Simulation summary

formula; space group; system; experiment; functional; remark; result
BaCa3La6Sc4Mg6Ge10H6; P4mm, tetragonal; -; -; r2SCAN; -; "average surface energy of the equilibrium crystal shape 0.64 J/m2; dominant facet family's share of the equilibrium crystal shape (ECS) area 63 %; ECS flatness 3.26; elongation ratio of the Wulff shape 1; sphericity of the Wulff shape 0.72; formation energy of a 5 nm nanoparticle -0.609 eV atom⁻¹"
Rb2Te3; Immm, orthorhombic; -; Rb2Te3 (Pnma): volume 40.83 Å³/atom (diffraction); LDA; -; volume per atom 36 Å³ per atom
LaVC2; Pnma, orthorhombic; (1 0 2) surface plane; -; r2SCAN; -; workfunction 2.1 eV
Bi3Nb8N6; P-3; -; -; r2SCAN; -; ΔEf -0.8 eV atom⁻¹
Hf3SnN2; P6_3/mmc, hexagonal; (0001) surface plane; -; PET-MAD, on structures that it relaxed and DFT didn't; on the Hf side of (0001), next to Hf; "H2O dissociation barrier from the adsorbed state, with energies and relaxed structures from a machine-learned interatomic potential 0.24 eV; transition-state energy for H2O dissociation (MLIP energies and geometries) -0.42 eV; dissociative adsorption energy of H2O with fragments on neighboring sites, relaxed and evaluated with a machine-learned potential -3.67 eV"
ZrRhGe2; Pbam, orthorhombic; -; -; r2SCAN; -; calculated band-gap energy 0.0 eV
Ni3Cr2O6; C2/m, monoclinic; -; -; r2SCAN+U; -; "μ0M 0.00 T; E(lowest non-FM order) − E(FM) -4.2 meV per magnetic atom"
TaCrB2; Cmcm; -; -; r2SCAN; -; ΔEf -0.6 eV atom⁻¹
Hf3CuO; Cmcm, orthorhombic; -; -; r2SCAN; -; "modulus of elasticity in shear 82 GPa; E-modulus 212 GPa"
NdTaO4; P21/c; -; -; r2SCAN; 4f moments left out; net magnetic moment μ 0.0 μ_B/atom
CaMgPt6; Fm-3m, cubic; -; -; r2SCAN; -; net magnetic moment μ 0.0 μ_B/atom
HfTi2CN2; Immm, orthorhombic; -; -; r2SCAN; -; "ρ 8.28 g cm⁻³; signed distance to the hull of all other phases (positive above) 49 meV per atom; E_coh 7.13 eV atom⁻¹; DOS at the Fermi level 0.32 per eV per atom"
Na2TiO3; Cmc2_1, orthorhombic; -; -; r2SCAN; -; "modulus of elasticity in shear 19 GPa; E-modulus 50 GPa"
Si3N4; C2/m, monoclinic; -; Si3N4 (β, P63): formation enthalpy -827.8 kJ/mol; r2SCAN; -; ΔEf -1.2 eV atom⁻¹
BaCu2GeSe2S2; P3_121, trigonal; -; -; HSE06; -; net magnetic moment μ 0.0 μ_B/atom
Ru2PtGa4; Amm2, orthorhombic; -; -; r2SCAN; the magnetic order is undecided; "maximum local magnetic moment 0.47 Bohr magnetons; μ0M 0.03 T; absolute spin polarisation at the Fermi level 36 %; E(lowest non-FM order) − E(FM) 1 meV per magnetic atom"
Cu34Ga11Al6; R3m, rhombohedral; -; -; PBEsol; -; "ρ 8.03 g cm⁻³; DOS at the Fermi level 0.18 per eV per atom"
NaY4GaS4; I4/m; -; -; PBEsol; -; volume per atom 22 Å³ per atom
Pt11Ge6; Imm2; neutral Pt vacancy; -; r2SCAN; -; change in net magnetic moment per vacancy 0.00 Bohr magnetons
La2AlVO6; C2/m; -; -; r2SCAN, with the LDA for the positron; -; defect-free positron lifetime τ_bulk 121 ps
YCu8; R-3m, rhombohedral; -; -; r2SCAN; -; bulk modulus B 132 GPa
FeB; P-6m2, hexagonal; -; FeB (Pnma): net moment 0.55 μB/atom (from magnetic isotherms, on a polycrystal); r2SCAN; the magnetic order is undecided; net magnetic moment μ 0.0 μ_B/atom
LiCe2AlV4O16; C2/m; (001) surface; -; r2SCAN; -; VBM depth below vacuum 7.8 eV
CdBeTe2; Pna2_1, orthorhombic; carriers: holes; -; HSE06; -; "hole mass mh along the lowest-mass direction with the HSE06 hybrid functional 0.33 m_0; HSE06 hole effective mass along the heaviest direction 1.00 m_0; assured HSE06 hole DOS effective mass 0.45 m_0; hole Fermi surface complexity factor (HSE06) 0.9; assured HSE06 complexity factor for holes 0.9; minimum vertical separation between the two highest valence bands near the VBM (HSE06) 0.06 eV"
SrPd5Pt3TlSi8; Pm, monoclinic; -; -; r2SCAN; -; "signed distance to the hull of all other phases (positive above) 32 meV per atom; DOS at the Fermi level 0.16 per eV per atom"
Sr2AuAl7; P-4m2, tetragonal; H interstitial; -; r2SCAN; -; "E_bind (single H interstitial) -0.12 eV; effective volume of one added hydrogen atom 3.0 Å³; change in total cell magnetisation on addition of one hydrogen atom 0.00 Bohr magnetons"
Ti2CuSb3; P-4m2, tetragonal; (1 1 0) surface plane, slab: large; -; r2SCAN; -; "hydrogen adsorption energy calculated with the r²SCAN functional -0.30 eV; CH3 adsorption energy using the regularized-restored SCAN (r²SCAN) functional 0.95 eV; r²SCAN adsorption energy difference ΔE_H − ΔE_CH3 -1.25 eV"
V5Si6As4; Cmm2, orthorhombic; -; -; r2SCAN; -; volume per atom 14 Å³ per atom
HfSb2; C2/m, monoclinic; -; -; r2SCAN; -; "modulus of elasticity in shear 36 GPa; E-modulus 95 GPa"
KY2AuO5; P4/mbm; -; -; r2SCAN; -; "energy gain upon hole self-trapping 0.49 eV; position of the hole polaron level relative to the valence band edge 1.29 eV"
Mn4Ni9Hg6; P4/m, tetragonal; -; -; r2SCAN; -; ΔEf 0.0 eV atom⁻¹
NiRh2O4; Imma; -; -; r2SCAN+U; -; "modulus of elasticity in shear 52 GPa; E-modulus 143 GPa"